Compound; Space group; Case; expt.; Method; Cell volume per atom [Å^3/atom]
MgAgCu; P4/nmm; -; -; AM05; 15.6
SrV₂O₆; C2/m; -; SrV2O6 (Pnma): volume 12.49 Å³/atom (diffraction); r²SCAN+D3(BJ); 12.9
Pt₂Au; Fmmm; -; -; r2SCAN; 16.0
Na₂ZnSiS₂Se₂; Fmm2; biaxially strained by +1.2% in the (010) plane; -; PET-OMAD-S (machine-learned potential); 24.4